Simulation summary

o-hafnia [Pca21], defect pair of Sr substituting for Hf and Y substituting for Hf; HSE06; net spin moment (charge 0): 1 μB; net spin moment (charge -1): 0 μB; net spin moment (charge -3): 0 μB
wurtzite ZnS [P63mc], S on Zn's site; r2SCAN with HSE06 band edges; emission width at 300 K (hole capture at charge -1): 0.50 eV
tetragonal GaMnCu2S4(001) [I-42m], terminated by half a plane of Cu, with 2 S beneath; r2SCAN; tensile surface stress averaged over directions: -0.3 N/m
tetragonal uranium nitride chloride(001) [P4/nmm], Cl-terminated, with U beneath; r2SCAN; outer atoms move out from slab middle (Cl): 0.07 Å
CuAl2-type iron digermanide(100), Ge-terminated, with Fe beneath; r2SCAN; outer atoms move out from slab middle (Ge): 0.01 Å
orthorhombic strontium hydroxide(001) [Pnma], OH-terminated, with H, O and Sr beneath, from the bulk band edges; HSE06; ionization potential: 7.07 eV
tetragonal FeMoTa4(001) [P4/mmm], terminated by half a plane of Fe, with Ta beneath; r2SCAN; work function: 4.27 eV
triclinic Cu3Cr4P6O24(01-1) [P-1], O-terminated, with half a plane of O, Cu and PO2 beneath; r2SCAN+U; mean surface energy: 1.03 J/m²; filled surface states above valence top: 0.15 eV; mean tensile surface stress averaged over directions: 1.8 N/m
zinc-blende SiGe, defect pair of Sb substituting for Si and the Ge vacancy, long-range-ordered alloy; r2SCAN (remark: Sb_Si–v_Ge(0) can rearrange into a lower defect; Sb_Si–v_Ge can rearrange into a lower defect; v_Ge(-1) can rearrange into a lower defect); binding energy (positive if they attract) (Sb_Si(+1) + v_Ge(-1) → Sb_Si–v_Ge(0)): 1.42 eV
aluminum(111), Al-terminated, with Al beneath; r2SCAN; work function: 4.09 eV [lab value: work function 4.26 eV ((111) face)]
orthorhombic BiCd2O6As(010) [Cmc21], terminated by 2 O, with OAs beneath; r2SCAN; surface energy: 0.52 J/m²
monoclinic sodium trihydrogen selenite(10-1) [P21/c], terminated by H (out of HO), with O, O (out of HO), O, NaHSe2, O and HO beneath; r2SCAN; outer atoms move out from slab middle (H): -0.51 Å
triclinic C16H12CdN10S2(011) [P-1], H-terminated, with CH beneath, from the bulk band edges; HSE06; electron affinity: 2.15 eV
double perovskite ReCoCa2O6; r2SCAN; volume: 11.4 Å³ per atom
tetragonal Zn2OS [I-42d], H interstitial defect; DD-RSH-CAM; transition level above valence band (+1/-1): 3.19 eV; transition level below conduction band (+1/-1): 0.14 eV
hexagonal AlNa3K6Sb4(10-12) [P63/mmc], terminated by half a plane of K, with Sb beneath; r2SCAN+rVV10; outer atoms move out from slab middle (K): -0.20 Å
orthorhombic MnCrV6(001) [Amm2], V2Cr-terminated, with V beneath; r2SCAN; work function: 4.57 eV
tetragonal Ir5FeMg2B2(310) [P4/mbm], terminated by FeIr2B2 (out of Fe2Ir2B2), with Mg beneath; r2SCAN; work function: 4.92 eV
trigonal Pd25Ge9(10-10) [P-3], terminated by 2 Pd, with Pd3Ge3 beneath; r2SCAN; work function: 4.74 eV
rhombohedral GaInZn3O6(11-20) [R3m], GaInZn3O6-terminated, with GaInZn3O6 beneath, from the bulk band edges; HSE06; electron affinity: 4.05 eV
rhombohedral IrSrBa3O6(02-21) [R-3c], terminated by O (out of BaSrO2), with Ba, Ir, Ba, O, O, BaSrO2 and O beneath, from the bulk band edges; r2SCAN; ionization potential: 1.82 eV
orthorhombic Ga4Sr2Ba(001) [Immm], Sr-terminated, with Ga beneath; r2SCAN; work function: 2.50 eV
orthorhombic iron diboride(100) [Pnma], terminated by 2 B, with Fe beneath, from the bulk band edges; r2SCAN; ionization potential: 5.43 eV
orthorhombic FeTaP [Pnma]; r2SCAN; calculated band gap: 0.00 eV